Computed values

We ran r2SCANh on BeP [Pbca] and found that its calculated smallest direct band-gap energy E_g,dir is 2.26 eV, its ρ_calc is 2.49 g/cm³ and its energy relative to competing phases is 110 meV per atom.
We ran HSE06 hybrid DFT on LiCaN [Pna21] and found that its calculated smallest direct band-gap energy E_g,dir is 2.87 eV.
We ran HSE06 hybrid DFT on RaSrGe [Pnma] and found that its calculated smallest direct band-gap energy E_g,dir is 0.36 eV and its calculated band gap with SOC is 0.38 eV.
When Gd2Te2O7 [Fd-3m] is calculated with HSE06 hybrid DFT, the calculated smallest direct band-gap energy E_g,dir is 2.29 eV and the calculated band gap with SOC is 2.03 eV.
When Cs6GaSb3 [P21/m] is calculated with HSE06+D3, the calculated smallest direct band-gap energy E_g,dir is 1.55 eV, the ρ_calc is 4.98 g/cm³ and the energy relative to competing phases is -58 meV per atom.
When InAl4P5 [I-4] is calculated with HSE06 hybrid DFT, the calculated smallest direct band-gap energy E_g,dir is 2.78 eV, the calculated band gap with SOC is 2.33 eV, the ρ_calc is 2.93 g/cm³ and the energy relative to competing phases is 3 meV per atom.
When Ir2GeSiP2 [Pm] is calculated with HSE06 hybrid DFT, the calculated smallest direct band-gap energy E_g,dir is 1.12 eV, the ρ_calc is 9.89 g/cm³ and the energy relative to competing phases is 51 meV per atom.
We ran HSE06 hybrid DFT on ZnGa2GeN4 [Pmn21] and found that its calculated smallest direct band-gap energy E_g,dir is 3.23 eV. As measured, ZnGa2GeN4 (alloy, P63mc) has a band gap of 3.02 eV.
When pyrite FeS2 [Pa-3] is calculated with HSE06 hybrid DFT, the calculated smallest direct band-gap energy E_g,dir is 2.23 eV.
When La7Mo7O30 [R3] is calculated with r2SCAN+U, the calculated smallest direct band-gap energy E_g,dir is 1.26 eV and the calculated band gap with SOC is 1.22 eV.
We ran HSE06 hybrid DFT on (HXe)(BO) [R3m] and found that its calculated smallest direct band-gap energy E_g,dir is 3.67 eV and its calculated band gap with SOC is 3.34 eV.
When Ga2Al5P5S3 [Pmc21] is calculated with r2SCANh, the calculated smallest direct band-gap energy E_g,dir is 3.31 eV, the calculated band gap with SOC is 3.03 eV and the energy relative to competing phases is 32 meV per atom.